Calculated properties

Task: estimate the GW (G0W0 from PBE) result for RbPb₂AsBr₂ (#187).
Answer: calculated electronic band gap 0.37 eV

Task: estimate the r2SCAN+D3(BJ) result for NbWS₂Se₂ (#156).
Answer: formation energy per atom -0.93 eV/atom

Q: What does PET-OMat-S (machine-learned potential) give for Ba₂ZrTiO₆ (#123) ((001) in-plane biaxial strain of -0.75%)?
A: The energy relative to the unstrained structure is 1.648 meV per atom and the average of the two in-plane principal stresses (tension taken as positive) is -2.496 GPa.

Q: What does PET-OMat-S+D3(BJ) (machine-learned potential) give for Sc₂GaIn₃N₆ (#8) ((100) in-plane biaxial strain of -2%)?
A: The energy relative to the unstrained structure is 9.844 meV per atom and the average of the two in-plane principal stresses (tension taken as positive) is -7.126 GPa.

Q: What does DFT (PBE) give for Li5TaS5 (C2/m)?
A: The mean first-shell distance at the S site is 2.497 Å.

Q: What does DFT (PBE) give for Tl₃NbSe₄ (#217) (+2% biaxial strain in (110), no Poisson relaxation)?
A: The mean nearest-neighbour distance is 2.759 Å, the d_min(Nb–first shell) is 2.420 Å and the longest Nb bond length in the first coordination shell is 2.423 Å.

Task: estimate the DFT (PBE) result for ordered Hf₀.₇₅Zr₀.₂₅N (#65) (P = 6 GPa).
Answer: unit-cell parameter a 6.391 Å, unit-cell parameter b 9.038 Å, unit-cell parameter c 3.193 Å, crystal density 12.29 g/cm^3, mean nearest-neighbour distance 2.243 Å and d_min(N–first shell) 2.227 Å

Q: What does DFT (LDA) give for Co₂PtPd (#47)?
A: The calculated electronic band gap is 0.00 eV.

Q: What does optB86b-vdW give for galena (PbS) (Fm-3m) (+3.6% shear strain between [001] and [110])?
A: The energy relative to the unstrained structure is 2.042 meV per atom and the τ is 0.692 GPa.

Q: What does rev-vdW-DF2 give for Pb₄SnSe₄Te (#160) ((0001) in-plane biaxial strain of -0.75%)?
A: The cell volume per atom is 29.7 Å^3/atom.

Q: What does DFT (r2SCAN) give for Ru2B3 (P63/mmc) (-1% biaxial strain in the (10-10) plane)?
A: The unit-cell parameter c is 12.66 Å, the crystal density is 8.416 g/cm^3, the mean nearest-neighbour distance is 2.040 Å, the d_min(B–first shell) is 1.849 Å, the longest B bond length in the first coordination shell is 2.185 Å and the strain perpendicular to the (101̄0) plane is 0.773 %.
In the lab, unstrained Ru2B3 (hexagonal, P63/mmc) shows a = 2.905, c = 12.81 Å and a density of 8.32 g/cm³ (theoretical density).

Task: estimate the DFT (LDA) result for MnCoSn₂ (#225) (remark: not the ground state).
Answer: mean density of states in a window of roughly ±0.2 eV centred on EF 1.572 states/eV per atom, avg. Fermi velocity vF 2.083 10⁵ m/s, electron spin polarization in an energy window around EF -43.03 % and max. atomic spin moment ms 2.288 μ_B

Q: What does DFT (PBEsol) give for cadmium metagermanate (#167) (+2% biaxial strain in (0001), no Poisson relaxation) (remark: doubtful)?
A: The ⟨ε∞⟩ is 5.638 and the mean long-wavelength refractive index is 2.374.

Task: estimate the MACE-MPA-0 (machine-learned potential) result for PbMoS₄ (#65).
Answer: lowest zone-center optical phonon frequency (negative if imaginary) -120.6 cm-1

Q: What does MACE-MPA-0 (machine-learned potential) give for Mn₂GaAlIn₂ (#99) (remark: not the ground state)?
A: The formation energy per atom is 0.02 eV/atom.

Q: What does DFT (LDA) give for Ga₆PAs₃Sb₂ (#25)?
A: The formation energy per atom is -0.23 eV/atom.

Q: What does DFT (PBEsol) give for ordered Sc₀.₅In₀.₅N (#12) ((001) in-plane biaxial strain of +1%)?
A: The energy relative to the unstrained structure is 2.849 meV per atom and the average of the two in-plane principal stresses (tension taken as positive) is 3.994 GPa.

Q: What does MACE-MPA-0+D3(BJ) (machine-learned potential) give for strontium stannate (#74) ((001) in-plane biaxial strain of -0.75%)?
A: The cell volume per atom is 13.3 Å^3/atom.
As measured, unstrained SrSnO3 (Pnma) has a volume of 13.07 Å³/atom (diffraction).

Task: estimate the DFT (r2SCAN) result for Cs₃MnNi₂F₉ (#194).
Answer: max. atomic spin moment ms 4.590 μ_B

Q: What does DFT (PBE) give for La₄N₂O₃ (#187)?
A: The unit-cell parameter a is 7.312 Å, the unit-cell parameter c is 3.560 Å, the crystal density is 6.364 g/cm^3 and the mean nearest-neighbour distance is 2.447 Å.

Task: estimate the PET-OMat-S (machine-learned potential) result for NaBiSe2 (Fd-3m).
Answer: Hill shear modulus 21.13 GPa, Hill-averaged Young's modulus 53.09 GPa, maximum zone-centre phonon frequency ω_max of the modelled cell 155.4 cm-1, ΔE vs. R3̄m order 1.669 meV per atom, Poisson's ratio (Voigt–Reuss–Hill average) 0.256 and longitudinal sound velocity vl (polycrystalline) 3.310 km s⁻¹

Q: What does DFT (LDA) give for Ni (Fm-3m)?
A: The mean density of states in a window of roughly ±0.2 eV centred on EF is 1.630 states/eV per atom, the avg. Fermi velocity vF is 2.920 10⁵ m/s, the electron spin polarization in an energy window around EF is -78.02 %, the Hill shear modulus is 118.8 GPa, the Hill-averaged Young's modulus is 310.1 GPa and the elastic constant C11 is 360.8 GPa.
As measured, Ni (Fm-3m) has a shear modulus of 80 GPa, a Young's modulus of 199.5 GPa (soft) and a C11 of 261.2 GPa (0 K).

Q: What does EAM (force field) give for ordered W₀.₂₅Mo₀.₇₅ (#123) ((001) in-plane biaxial strain of +1.5%)?
A: The cell volume per atom is 16.0 Å^3/atom.

Q: What does DFT (PBEsol) give for ordered Na₀.₂₅Li₀.₇₅H (#47)?
A: The CBM effective mass is 0.36 m_e.